[LAK] CuPt-ordered InGaSb2 (remark: doubtful: it includes the strain energy of another functional's geometry): energy relative to the R-3m structure = -377.7 meV/atom
[DFT (PBEsol)] Sr2BiNbO6 (I4/m), external pressure of 7.5 GPa: lattice constant a = 5.724 Å, lattice constant c = 8.469 Å, density = 6.860 g/cm³, mean distance to the nearest neighbour = 2.109 Å, shortest distance from Sr to its first shell of neighbours = 2.535 Å, longest distance from Sr to its first shell of neighbours = 2.535 Å
[DFT (PBEsol)] In3V3N8 (Pm): calculated band gap = 1.3 eV
[DFT (PBE)] Co2NiCu (Cm): density of states within about 0.2 eV of the Fermi level = 1.083 states/eV per atom, mean Fermi velocity = 2.334 10⁵ m/s, spin polarisation near the Fermi level = -69.78 %, largest spin moment on one atom = 1.581 μB
[PET-OMAD-S (machine-learned potential)] ScInGaAlN4 (P1), P1 configuration, 56% heteroatomic pairs: volume = 13 Å³ per atom
[MACE-MPA-0 (machine-learned potential)] PbZnSSe (P4/mmm): shear modulus (Hill average) = 25.46 GPa, Young's modulus (Hill average) = 66.46 GPa, elastic constant C11 = 103.6 GPa, elastic constant C12 = 53.92 GPa, elastic constant C13 = 29.16 GPa, elastic constant C33 = 87.33 GPa
[DFT (r2SCAN)] Cd5Se2Te3 (I-4m2): lowest optical phonon at the zone centre (negative if imaginary) = 29.05 cm⁻¹
[DFT (PBEsol)] KNaGa2O4 (P-1) (remark: doubtful): hole mass (harmonic mean over directions) = 2.146 m_e
[SCAN] V3Mn3Sn2 (Pm), uniaxial strain ∥ [010]: +2% (remark: doubtful): density of states within about 0.2 eV of the Fermi level = 0.667 states/eV per atom, spin polarisation near the Fermi level = 9.66 %, largest spin moment on one atom = 3.019 μB
[DFT (PBE)] manganese(II) iodide (C2/m): largest spin moment on one atom = 4.222 μB [experiment: MnI2 (trigonal, P-3m1): ordered moment = 4.6 μB (for Mn, 1.3 K)]
[LDA+U] NiCO3 (R-3c), +1% uniaxial strain along [11-20]: largest spin moment on one atom = 1.713 μB [experiment: NiCO3 (R-3c): ordered moment = 1.9 μB (for Ni, at 4.5 K, by neutron diffraction, on a powder)]
[r2SCAN+rVV10] W2Zr2Se7Te (P3m1): density of states within about 0.4 eV of the Fermi level = 0.264 states/eV per atom